DFT results

## ordered In0.5Al0.5As0.75Sb0.25 (#6)
r2SCAN results
remark: doubtful
hole mass (harmonic mean over directions): 0.157 m_e

## HfSnO4 (P21/c)
LAK results
remark: doubtful: it includes the strain energy of another functional's geometry
formation energy: -3.0 eV/atom

## SrTiO3 (#38), +1% (010) biaxial strain
HSEsol results
calculated smallest direct gap: 3.983 eV
observed: unstrained SrTiO3 (cubic perovskite, Pm-3m): smallest direct gap 3.77 eV (single crystal, 300 K, spectroscopic ellipsometry)

## Pd2GeSi (P21)
PET-OMat-S (machine-learned potential) results
remark: without LO-TO splitting
highest zone-center phonon frequency: 305 cm-1

## LiF (Fm-3m), -0.8% uniaxial strain along [001]
r2SCAN+D4 results
energy relative to the unstrained cell: 0.346 meV/atom
uniaxial stress, positive in tension: -1.081 GPa

## SnF2 (#92)
PBE results
static dielectric constant: 14

## TiO2(B) (#12)
r2SCAN results
mean electron effective mass: 2.11 m_e
observed: TiO2 (anatase, I41/amd): electron mass 1 m_e (single crystal)

## LaGdCuO4 (#63)
PBEsol results
volume: 13 Å³/atom